Cd3Cs2Te4 (Ibam) / r2SCAN+rVV10 / V/N: 37.9 Å3/atom; vs measured: volume 37.08 Å³/atom (diffraction)
Sn3Se5 (P2_1/m) / r2SCAN+rVV10 / V/N: 26.8 Å3/atom
CuMoCa2 (Pmma) / r²SCAN / V/N: 27.0 Å3/atom
Cr4FeNaS8 (F-43m) / r²SCAN / V/N: 18.7 Å3/atom
ZnGa4As4S (R3m) / HSE06 / V/N: 22.5 Å3/atom
Ti2Nb7WSe16 (P-6m2) / r2SCAN+rVV10 / V/N: 20.7 Å3/atom
RuCuO3 (P-1) / r²SCAN / V/N: 10.9 Å3/atom
Ca2YP (Immm) / r²SCAN / V/N: 33.9 Å3/atom